When Cd3InTa2Pd18 (I4mm, #107) is calculated with HSE12s, the calculated E_gap is 0.00 eV.

When TlC4O2F2 (P-1) (-1.5% uniaxial strain along [010]) is calculated with B3PW91, the calculated E_gap is 4.32 eV.

When Y2Ni2Zn (Immm, #71) ([100], [010] shear strain component = +1.5%) is calculated with r²SCAN, the calculated E_gap is 0.00 eV.

We ran HSE06+D3 on C5F3BrOS (P21/c, #14) and found that its calculated E_gap is 4.13 eV.

Experimentally, unstrained YC2 (I4/mmm) has a band gap of 0 eV (a metal, no gap). We ran HISS on tetragonal yttrium dicarbide ([100], [001] shear strain component = +1.8%) and found that its calculated E_gap is 0.00 eV.

We ran HSE06 on cadmium dolomite (MgCdC2O6) (uniaxially strained by -4.5% along [11-20]) and found that its calculated E_gap is 5.68 eV.

We ran r2SCAN+rVV10 on Ni2SSe2 (R-3m, #166) (at a pressure of 1.5 GPa) and found that its calculated E_gap is 0.00 eV.

We ran HSE06 on TiV3In2B2 (P3m1) (on the lattice of TiV3In2C2) and found that its calculated E_gap is 0.00 eV.